Calculated properties

HSE06 gives ZrTiSi [I4/mmm, #139] (-1.2% biaxial strain parallel to (001)) (remark: without LO-TO splitting) a highest-frequency Γ mode without LO–TO splitting of 356 cm-1.
PBEsol predicts that Cu2TlAlSeS3 [P1, #1] (remark: without LO-TO splitting) has a highest-frequency Γ mode without LO–TO splitting of 406 cm-1.
PET-OMat-S (machine-learned potential) gives PtPd2 [Cmcm, #63] (remark: without LO-TO splitting) a highest-frequency Γ mode without LO–TO splitting of 207 cm-1.
PBEsol gives Cu4SnGeS6 [Cm, #8] (+2% biaxial strain parallel to (100)) (remark: without LO-TO splitting) a highest-frequency Γ mode without LO–TO splitting of 349 cm-1.
HSE06 predicts that Sc2Cd [P63/mmc, #194] (remark: without LO-TO splitting) has a highest-frequency Γ mode without LO–TO splitting of 268 cm-1.
PBEsol gives RaAuSeF [P4/nmm, #129] (-1.5% biaxial strain in (110), no Poisson relaxation) (remark: without LO-TO splitting) a highest-frequency Γ mode without LO–TO splitting of 254 cm-1.
PBEsol predicts that Hg2SnSiAs4 [I-42m, #121] (remark: without LO-TO splitting) has a highest-frequency Γ mode without LO–TO splitting of 372 cm-1.
MACE-MPA-0 (machine-learned potential) predicts that Pt5Cd [C2/m, #12] (remark: without LO-TO splitting) has a highest-frequency Γ mode without LO–TO splitting of 185 cm-1.
r²SCAN gives WPt2Cu [Pmmm, #47] (remark: without LO-TO splitting) a highest-frequency Γ mode without LO–TO splitting of 201 cm-1.
PBEsol predicts that NbW [Fd-3m] (-3% uniaxial strain along [001]) (remark: without LO-TO splitting) has a highest-frequency Γ mode without LO–TO splitting of 258 cm-1.
PBEsol predicts that Mg2RuIn [P63/mmc, #194] (remark: without LO-TO splitting) has a highest-frequency Γ mode without LO–TO splitting of 311 cm-1.
r²SCAN gives full-Heusler Co2MnSb (remark: without LO-TO splitting) a highest-frequency Γ mode without LO–TO splitting of 240 cm-1.
r²SCAN predicts that KRb3Pt2H4 [P-4m2, #115] (uniaxial strain ∥ [100]: -2.4%, transverse dimensions constant) (remark: without LO-TO splitting) has a highest-frequency Γ mode without LO–TO splitting of 2020 cm-1.
HSE06 predicts that Pb4SnSTe4 [R-3m] (remark: without LO-TO splitting) has a highest-frequency Γ mode without LO–TO splitting of 186 cm-1.
PET-OMat-S (machine-learned potential) gives RbLiHgTe [F-43m, #216] (remark: without LO-TO splitting) a highest-frequency Γ mode without LO–TO splitting of 109 cm-1.
PBEsol gives SnGe [P63mc] (remark: without LO-TO splitting) a highest-frequency Γ mode without LO–TO splitting of 232 cm-1.
r²SCAN predicts that B-type Y2O3 (shear strain of +3.38% between the [100] and [010] directions) (remark: without LO-TO splitting) has a highest-frequency Γ mode without LO–TO splitting of 613 cm-1. Experimentally, unstrained Y2O3 (Ia-3) has a highest zone-centre phonon of 592 cm⁻¹ (powder, Raman).
PBEsol gives BiScO3 [R3c, #161] (remark: without LO-TO splitting) a highest-frequency Γ mode without LO–TO splitting of 650 cm-1.
PBEsol predicts that Ga2Al2P3As [P3m1, #156] (lattice fixed to that of Ga2Al2P3Sb) (remark: without LO-TO splitting) has a highest-frequency Γ mode without LO–TO splitting of 412 cm-1.
BLYP gives Au2AgZn [P4/mmm, #123] (remark: doubtful: the pseudopotential, basis or grid may have caused an error; without LO-TO splitting) a highest-frequency Γ mode without LO–TO splitting of 170 cm-1.
PBE0 gives Mg2ZnCdTi2O8 [Imm2, #44] (remark: without LO-TO splitting) a highest-frequency Γ mode without LO–TO splitting of 744 cm-1.
r²SCAN predicts that Ag5Cu3 [P4/mmm, #123] (+0.75% strain applied along the [110] axis) (remark: without LO-TO splitting) has a highest-frequency Γ mode without LO–TO splitting of 226 cm-1.
PBEsol predicts that RuRh4Ga5 [P4/mmm] (on the lattice of RuRh4Al5) (remark: without LO-TO splitting) has a highest-frequency Γ mode without LO–TO splitting of 261 cm-1.
PBEsol predicts that cubic diamond (C) (remark: without LO-TO splitting) has a highest-frequency Γ mode without LO–TO splitting of 1306 cm-1. Experiment gives C (Fd-3m) a highest zone-centre phonon of 1332 cm⁻¹ (diamond, single crystal, Raman).